With Boltzmann equation in r2SCAN, we obtain for NaNiIO₆ [P312, No. 149] a share of the lattice thermal conductivity that is tunnelling between modes at 300 K by the Boltzmann equation in r2SCAN of 1.26 %, a ratio of the best direction's lattice thermal conductivity to the worst's at 300 K by the Boltzmann equation in r2SCAN of 11.73, a lattice thermal conductivity in its worst direction at 300 K by the Boltzmann equation in r2SCAN of 1.60 W/(m K), a mean width of the phonons, as a share of their frequency, at 300 K by the Boltzmann equation in r2SCAN of 1.05 %, a mean lattice thermal conductivity at 300 K by the Boltzmann equation in r2SCAN of 13.05 W/(m K) and a mean lattice thermal conductivity in r2SCAN at 300 K in grains of 20 nm of 4.72 W/(m K).
With Boltzmann equation in r2SCAN, we obtain for Cu₂GaAlTe₂S₂ [C2, No. 5] a share of the lattice thermal conductivity that is tunnelling between modes at 300 K by the Boltzmann equation in r2SCAN of 1.97 %, a ratio of the best direction's lattice thermal conductivity to the worst's at 300 K by the Boltzmann equation in r2SCAN of 1.08, a lattice thermal conductivity in its worst direction at 300 K by the Boltzmann equation in r2SCAN of 4.96 W/(m K), a mean width of the phonons, as a share of their frequency, at 300 K by the Boltzmann equation in r2SCAN of 3.50 % and a mean lattice thermal conductivity in r2SCAN at 300 K of 5.11 W/(m K).
With Boltzmann equation in r2SCAN+rVV10, we obtain for RbLiZnS2 [I-4m2] a share of the lattice thermal conductivity that is tunnelling between modes at 300 K by the Boltzmann equation in r2SCAN of 1.96 %, a ratio of the best direction's lattice thermal conductivity to the worst's at 300 K by the Boltzmann equation in r2SCAN of 1.88, a lattice thermal conductivity in its worst direction at 300 K by the Boltzmann equation in r2SCAN of 2.18 W/(m K), a mean width of the phonons, as a share of their frequency, at 300 K by the Boltzmann equation in r2SCAN of 1.72 %, a mean lattice thermal conductivity at 300 K by the Boltzmann equation in r2SCAN of 3.46 W/(m K) and a mean lattice thermal conductivity in r2SCAN with dispersion forces at 300 K in grains of 50 nm of 2.1 W/(m K).
Calculations on BaSi₄O₉ [P6̄c2, No. 188] with Boltzmann equation in r2SCAN yield a share of the lattice thermal conductivity that is tunnelling between modes at 300 K by the Boltzmann equation in r2SCAN of 11.21 %, a ratio of the best direction's lattice thermal conductivity to the worst's at 300 K by the Boltzmann equation in r2SCAN of 2.63, a lattice thermal conductivity in its worst direction at 300 K by the Boltzmann equation in r2SCAN of 3.39 W/(m K), a mean width of the phonons, as a share of their frequency, at 300 K by the Boltzmann equation in r2SCAN of 1.33 % and a mean lattice thermal conductivity in r2SCAN at 300 K of 5.22 W/(m K).
With Boltzmann equation in r2SCAN+rVV10, we obtain for Cu₂In₂Te₃S [C2, No. 5] a share of the lattice thermal conductivity that is tunnelling between modes at 300 K by the Boltzmann equation in r2SCAN of 1.27 %, a ratio of the lattice thermal conductivity in r2SCAN with dispersion forces at 300 K in the best direction to that in the worst of 1.08, a lattice thermal conductivity in r2SCAN with dispersion forces at 300 K in the worst direction of 5.40 W/(m K), a mean width of the phonons, as a share of their frequency, in r2SCAN with dispersion forces at 300 K of 1.6 % and a mean lattice thermal conductivity at 300 K by the Boltzmann equation in r2SCAN of 5.61 W/(m K).
Calculations on AgCuAl₂S₄ [I4̄2m, No. 121] with Boltzmann equation in r2SCAN yield a share of the lattice thermal conductivity that is tunnelling between modes at 300 K by the Boltzmann equation in r2SCAN of 4.62 %, a ratio of the lattice thermal conductivity in r2SCAN at 300 K in the best direction to that in the worst of 2.2, a lattice thermal conductivity in r2SCAN at 300 K in the worst direction of 1.84 W/(m K), a mean width of the phonons, as a share of their frequency, in r2SCAN at 300 K of 3.3 % and a mean lattice thermal conductivity at 300 K by the Boltzmann equation in r2SCAN of 3.32 W/(m K).
Calculations on CuAlTe2 [I-42d] with Boltzmann equation in r2SCAN yield a share of the lattice thermal conductivity that is tunnelling between modes at 300 K by the Boltzmann equation in r2SCAN of 1.13 %, a ratio of the best direction's lattice thermal conductivity to the worst's at 300 K by the Boltzmann equation in r2SCAN of 1.01, a lattice thermal conductivity in its worst direction at 300 K by the Boltzmann equation in r2SCAN of 9.76 W/(m K), a mean width of the phonons, as a share of their frequency, at 300 K by the Boltzmann equation in r2SCAN of 1.07 % and a mean lattice thermal conductivity in r2SCAN at 300 K of 9.8 W/(m K). When it is measured, the thermal conductivity is 5.6 W/(m K) (300 K, less the electrons' part).
With Boltzmann equation in r2SCAN, we obtain for Th₂N₂Te [I4/mmm, No. 139] a share of the lattice thermal conductivity that is tunnelling between modes at 300 K by the Boltzmann equation in r2SCAN of 1.01 %, a ratio of the best direction's lattice thermal conductivity to the worst's at 300 K by the Boltzmann equation in r2SCAN of 5.05, a lattice thermal conductivity in its worst direction at 300 K by the Boltzmann equation in r2SCAN of 2.87 W/(m K), a mean width of the phonons, as a share of their frequency, at 300 K by the Boltzmann equation in r2SCAN of 0.94 % and a mean lattice thermal conductivity in r2SCAN at 300 K of 10.61 W/(m K).
Calculations on magnesium aluminum oxide spinel with Boltzmann equation in r2SCAN yield a share of the lattice thermal conductivity that is tunnelling between modes at 300 K by the Boltzmann equation in r2SCAN of 3.00 %, a ratio of the best direction's lattice thermal conductivity to the worst's at 300 K by the Boltzmann equation in r2SCAN of 1.00, a lattice thermal conductivity in its worst direction at 300 K by the Boltzmann equation in r2SCAN of 35.84 W/(m K), a mean width of the phonons, as a share of their frequency, at 300 K by the Boltzmann equation in r2SCAN of 0.80 % and a mean lattice thermal conductivity in r2SCAN at 300 K of 35.8 W/(m K). As measured, MgAl2O4 (Fd-3m) has a thermal conductivity of 14.6 W/(m K) (spinel, 300 K).
With Boltzmann equation in r2SCAN+rVV10, we obtain for spinel ZnSc₂S₄ a share of the lattice thermal conductivity that is tunnelling between modes at 300 K by the Boltzmann equation in r2SCAN of 4.00 %, a ratio of the best direction's lattice thermal conductivity to the worst's at 300 K by the Boltzmann equation in r2SCAN of 1.00, a lattice thermal conductivity in its worst direction at 300 K by the Boltzmann equation in r2SCAN of 9.62 W/(m K), a mean width of the phonons, as a share of their frequency, at 300 K by the Boltzmann equation in r2SCAN of 1.40 % and a mean lattice thermal conductivity at 300 K by the Boltzmann equation in r2SCAN of 9.62 W/(m K).
With Boltzmann equation in r2SCAN, we obtain for quartz-type BPO4 [P3121] a share of the lattice thermal conductivity that is tunnelling between modes at 300 K by the Boltzmann equation in r2SCAN of 3.70 %, a ratio of the best direction's lattice thermal conductivity to the worst's at 300 K by the Boltzmann equation in r2SCAN of 2.18, a lattice thermal conductivity in its worst direction at 300 K by the Boltzmann equation in r2SCAN of 9.96 W/(m K), a mean width of the phonons, as a share of their frequency, at 300 K by the Boltzmann equation in r2SCAN of 1.08 % and a mean lattice thermal conductivity in r2SCAN at 300 K of 13.86 W/(m K).
With Boltzmann equation in r2SCAN, we obtain for Zr₃MoN₆ [Cmc2₁, No. 36] a share of the lattice thermal conductivity that is tunnelling between modes at 300 K by the Boltzmann equation in r2SCAN of 7.00 %, a ratio of the best direction's lattice thermal conductivity to the worst's at 300 K by the Boltzmann equation in r2SCAN of 1.56, a lattice thermal conductivity in its worst direction at 300 K by the Boltzmann equation in r2SCAN of 5.02 W/(m K), a mean width of the phonons, as a share of their frequency, at 300 K by the Boltzmann equation in r2SCAN of 1.70 % and a mean lattice thermal conductivity in r2SCAN at 300 K of 6.79 W/(m K).
Calculations on beta-mercury tetraborate with Boltzmann equation in r2SCAN yield a share of the lattice thermal conductivity that is tunnelling between modes at 300 K by the Boltzmann equation in r2SCAN of 6.23 %, a ratio of the best direction's lattice thermal conductivity to the worst's at 300 K by the Boltzmann equation in r2SCAN of 2.11, a lattice thermal conductivity in its worst direction at 300 K by the Boltzmann equation in r2SCAN of 4.44 W/(m K), a mean width of the phonons, as a share of their frequency, at 300 K by the Boltzmann equation in r2SCAN of 1.16 % and a mean lattice thermal conductivity in r2SCAN at 300 K of 7.33 W/(m K).
With Boltzmann equation in r2SCAN, we obtain for SrCaGe [Pnma, No. 62] a share of the lattice thermal conductivity that is tunnelling between modes at 300 K by the Boltzmann equation in r2SCAN of 7.62 %, a ratio of the best direction's lattice thermal conductivity to the worst's at 300 K by the Boltzmann equation in r2SCAN of 1.11, a lattice thermal conductivity in its worst direction at 300 K by the Boltzmann equation in r2SCAN of 1.71 W/(m K), a mean width of the phonons, as a share of their frequency, at 300 K by the Boltzmann equation in r2SCAN of 1.54 % and a mean lattice thermal conductivity in r2SCAN at 300 K of 1.8 W/(m K).
With Boltzmann equation in r2SCAN+D4, we obtain for β-vanadium(V) oxide [P2₁/m, No. 11] a share of the lattice thermal conductivity that is tunnelling between modes at 300 K by the Boltzmann equation in r2SCAN of 8.00 %, a mean lattice thermal conductivity at 300 K by the Boltzmann equation in r2SCAN of 6.44 W/(m K), a mean width of the phonons, as a share of their frequency, in r2SCAN with dispersion forces at 300 K of 2.5 %, a lattice thermal conductivity in its worst direction at 300 K by the Boltzmann equation in r2SCAN of 1.86 W/(m K) and a ratio of the lattice thermal conductivity in r2SCAN with dispersion forces at 300 K in the best direction to that in the worst of 5.95. In experiments on V2O5 (Pmmn), the thermal conductivity is 4.4 W/(m K) (298 K).
With Boltzmann equation in r2SCAN, we obtain for ZnAlON [Pmc21] a share of the lattice thermal conductivity that is tunnelling between modes at 300 K by the Boltzmann equation in r2SCAN of 0.65 %, a ratio of the best direction's lattice thermal conductivity to the worst's at 300 K by the Boltzmann equation in r2SCAN of 1.30, a lattice thermal conductivity in r2SCAN at 300 K in the worst direction of 22.2 W/(m K), a mean width of the phonons, as a share of their frequency, at 300 K by the Boltzmann equation in r2SCAN of 1.04 % and a mean lattice thermal conductivity at 300 K by the Boltzmann equation in r2SCAN of 25.65 W/(m K).
With Boltzmann equation in r2SCAN+rVV10, we obtain for chalcopyrite BeSnAs₂ [I4̄2d, No. 122] a share of the lattice thermal conductivity that is tunnelling between modes at 300 K by the Boltzmann equation in r2SCAN of 0.43 %, a ratio of the best direction's lattice thermal conductivity to the worst's at 300 K by the Boltzmann equation in r2SCAN of 1.16, a lattice thermal conductivity in its worst direction at 300 K by the Boltzmann equation in r2SCAN of 22.78 W/(m K), a mean width of the phonons, as a share of their frequency, at 300 K by the Boltzmann equation in r2SCAN of 0.28 % and a mean lattice thermal conductivity at 300 K by the Boltzmann equation in r2SCAN of 25.15 W/(m K).
Calculations on chalcopyrite magnesium silicon arsenide with Boltzmann equation in r2SCAN yield a share of the lattice thermal conductivity that is tunnelling between modes at 300 K by the Boltzmann equation in r2SCAN of 1.00 %, a ratio of the best direction's lattice thermal conductivity to the worst's at 300 K by the Boltzmann equation in r2SCAN of 1.02, a lattice thermal conductivity in its worst direction at 300 K by the Boltzmann equation in r2SCAN of 20.92 W/(m K), a mean width of the phonons, as a share of their frequency, at 300 K by the Boltzmann equation in r2SCAN of 0.50 % and a mean lattice thermal conductivity in r2SCAN at 300 K of 21.1 W/(m K).
Calculations on Sc₂TeSe₂ [Immm, No. 71] with Boltzmann equation in r2SCAN+rVV10 yield a share of the lattice thermal conductivity that is tunnelling between modes at 300 K by the Boltzmann equation in r2SCAN of 2.24 %, a ratio of the best direction's lattice thermal conductivity to the worst's at 300 K by the Boltzmann equation in r2SCAN of 1.73, a lattice thermal conductivity in its worst direction at 300 K by the Boltzmann equation in r2SCAN of 4.40 W/(m K), a mean width of the phonons, as a share of their frequency, at 300 K by the Boltzmann equation in r2SCAN of 1.84 % and a mean lattice thermal conductivity at 300 K by the Boltzmann equation in r2SCAN of 6.47 W/(m K).
With Boltzmann equation in r2SCAN, we obtain for Rb₂PbO₃ [Cmc2₁, No. 36] a share of the lattice thermal conductivity that is tunnelling between modes at 300 K by the Boltzmann equation in r2SCAN of 19.89 %, a ratio of the best direction's lattice thermal conductivity to the worst's at 300 K by the Boltzmann equation in r2SCAN of 1.90, a lattice thermal conductivity in its worst direction at 300 K by the Boltzmann equation in r2SCAN of 0.88 W/(m K), a mean width of the phonons, as a share of their frequency, at 300 K by the Boltzmann equation in r2SCAN of 6.98 % and a mean lattice thermal conductivity in r2SCAN at 300 K of 1.2 W/(m K).
Calculations on monoclinic germanium arsenide [C2/m, No. 12] with Boltzmann equation in r2SCAN+rVV10 yield a share of the lattice thermal conductivity that is tunnelling between modes at 300 K by the Boltzmann equation in r2SCAN of 0.00 %, a ratio of the best direction's lattice thermal conductivity to the worst's at 300 K by the Boltzmann equation in r2SCAN of 13.31, a lattice thermal conductivity in its worst direction at 300 K by the Boltzmann equation in r2SCAN of 2.21 W/(m K), a mean width of the phonons, as a share of their frequency, at 300 K by the Boltzmann equation in r2SCAN of 0.40 % and a mean lattice thermal conductivity in r2SCAN with dispersion forces at 300 K of 14.29 W/(m K).
With Boltzmann equation in r2SCAN, we obtain for Sr₃Zn₂P₄ [C2/m, No. 12] a share of the lattice thermal conductivity that is tunnelling between modes at 300 K by the Boltzmann equation in r2SCAN of 4.00 % and a mean width of the phonons, as a share of their frequency, at 300 K by the Boltzmann equation in r2SCAN of 2.00 %.
With Boltzmann equation in r2SCAN, we obtain for RaMn₂As₂ [I4/mmm, No. 139] a share of the lattice thermal conductivity that is tunnelling between modes at 300 K by the Boltzmann equation in r2SCAN of 1.45 % and a mean width of the phonons, as a share of their frequency, at 300 K by the Boltzmann equation in r2SCAN of 1.21 %.
Calculations on HgCdTeSe [R3m, No. 160] with Boltzmann equation in r2SCAN+rVV10 yield a share of the lattice thermal conductivity that is tunnelling between modes at 300 K by the Boltzmann equation in r2SCAN of 9.03 % and a mean width of the phonons, as a share of their frequency, at 300 K by the Boltzmann equation in r2SCAN of 7.19 %.